{"compound": "Mg3Cd2HgTe6", "space_group": "Cm", "system": "+1.5% uniaxial strain along [100]", "method": "HSE06", "V/N [A^3/atom]": 35}
{"compound": "rock-salt CoO", "method": "SOGGA", "remark": "not the ground state", "V/N [A^3/atom]": 9, "measured": "volume = 9.71 Å³/atom (diffraction)"}
{"compound": "Ga₄AlAsP₄", "space_group": "Imm2", "method": "PET-OMat-S (machine-learned potential)", "V/N [A^3/atom]": 21}
{"compound": "MgZrPdIn", "space_group": "F4̄3m", "method": "vdW-DF-cx", "V/N [A^3/atom]": 19}
{"compound": "Mn₂Fe₅Ni", "space_group": "Imm2", "method": "MACE-MPA-0 (machine-learned potential)", "V/N [A^3/atom]": 11}
{"compound": "β-Mn₂V₂O₇", "space_group": "C2/m", "system": "-0.8% biaxial strain in the (001) plane", "method": "GAM", "V/N [A^3/atom]": 13, "measured": "unstrained Mn2V2O7 (C2/m): volume = 12.85 Å³/atom (diffraction)"}
{"compound": "TiMn₂Mg", "space_group": "P4/mmm", "method": "PBEsol", "remark": "doubtful", "V/N [A^3/atom]": 14}
{"compound": "Nb₄Pd₄Si₃Ge", "space_group": "Pm", "system": "-2.4% uniaxial strain along [010]", "method": "r²SCAN", "V/N [A^3/atom]": 15}
{"compound": "InAl₂P₂As", "space_group": "Imm2", "method": "PBEsol", "V/N [A^3/atom]": 23}
{"compound": "NiGe", "space_group": "Pm3̄m", "method": "r²SCAN", "V/N [A^3/atom]": 13, "measured": "NiGe (Pnma): volume = 13.40 Å³/atom (diffraction)"}
{"compound": "NOCl", "space_group": "Pnma", "method": "r²SCAN+D3(BJ)", "V/N [A^3/atom]": 18}
{"compound": "Ni₃Ga", "space_group": "I4/mmm", "system": "+1.5% uniaxial strain along [110]", "method": "SOGGA11", "V/N [A^3/atom]": 12}
{"compound": "antiperovskite Sc₃InN", "method": "LAK", "V/N [A^3/atom]": 18, "measured": "volume = 17.60 Å³/atom (diffraction)"}
{"compound": "Ir₇Pt", "space_group": "Fmm2", "system": "-1.5% uniaxial strain along [001]", "method": "PET-OMAD-S (machine-learned potential)", "V/N [A^3/atom]": 14}
{"compound": "Mg₂AgAuO₄", "space_group": "Cmmm", "method": "MACE-MPA-0 (machine-learned potential)", "V/N [A^3/atom]": 12}
{"compound": "La₂TiZnAs₂O₂", "space_group": "P4̄m2", "system": "+0.75% uniaxial strain along [100]", "method": "HSE06", "V/N [A^3/atom]": 19}
{"compound": "Mg2Hf2SbAs", "space_group": "Cmcm", "system": "+0.5% biaxial strain in the (001) plane", "method": "PET-OMat-S (machine-learned potential)", "V/N [A^3/atom]": 22}
{"compound": "MgCrMoO₆", "space_group": "Cm", "method": "MACE-MPA-0 (machine-learned potential)", "V/N [A^3/atom]": 15}
{"compound": "RuTaO₄", "space_group": "P2/c", "method": "PBEsol", "V/N [A^3/atom]": 11}
{"compound": "ordered Zr₀.₅Ti₀.₅Pd", "space_group": "P4/mmm", "system": "-0.5% biaxial strain in the (001) plane", "method": "MS-PBEl", "V/N [A^3/atom]": 17}
{"compound": "Pd2AuMg", "space_group": "P42/mmc", "system": "+1% uniaxial strain along [110]", "method": "EAM (force field)", "V/N [A^3/atom]": 17}
{"compound": "Ba₂UMnO₆", "space_group": "Fm3̄m", "method": "r²SCAN", "V/N [A^3/atom]": 15}
{"compound": "Ti2MnIr2CoAl2", "space_group": "P-4m2", "method": "MACE-MPA-0 (machine-learned potential)", "V/N [A^3/atom]": 14}
{"compound": "Ti₂TaNbRu₂Al₁₀", "space_group": "I4/mmm", "method": "HSE06", "V/N [A^3/atom]": 15}
{"compound": "Ga4Al2PSb5", "space_group": "P3m1", "system": "+0.75% uniaxial strain along [1-100]", "method": "vdW-DF2", "V/N [A^3/atom]": 31}
{"compound": "GaAl₂B₂Sb₅", "space_group": "R3m", "system": "at 6 GPa", "method": "r²SCAN-L", "V/N [A^3/atom]": 23}
{"compound": "Ba₂LuWO₆", "space_group": "P4/mmm", "system": "+1% uniaxial strain along [100]", "method": "PBEsol", "V/N [A^3/atom]": 14}
{"compound": "V₂Cr₂Al₅", "space_group": "Immm", "system": "+1% biaxial strain in the (001) plane", "method": "PBEsol", "V/N [A^3/atom]": 14}
{"compound": "TaGeNi₁₂Ga₂", "space_group": "I4/mmm", "system": "-1.5% biaxial strain in the (001) plane", "method": "PBEsol", "V/N [A^3/atom]": 11}
{"compound": "Au₂AgSn", "space_group": "R3m", "method": "HSE06", "V/N [A^3/atom]": 21}
{"compound": "CaCd₂P₂", "space_group": "P3̄m1", "system": "+1% biaxial strain in the (0001) plane", "method": "PET-MAD-S 1.6 (machine-learned potential)", "V/N [A^3/atom]": 23, "measured": "unstrained CaCd2P2 (P-3m1): volume = 22.28 Å³/atom (diffraction)"}
{"compound": "Sr₆N₂BiP", "space_group": "Fm3̄m", "method": "PET-OMAD-S+D3(BJ) (machine-learned potential)", "V/N [A^3/atom]": 25}